Calculated properties

Formula  Symmetry  Case  Theory  Result  lab value
ordered Ge0.75Si0.25  P3m1, #156  biaxially strained by +1.5% in the (0001) plane  PBE0  calculated direct band gap 1.272 eV  -
Ba2LaRuO6  P-1  -  PBE0  largest on-site spin moment 1.718 Bohr magnetons  ordered moment = 1.96 μB (powder, for Ru, neutron diffraction)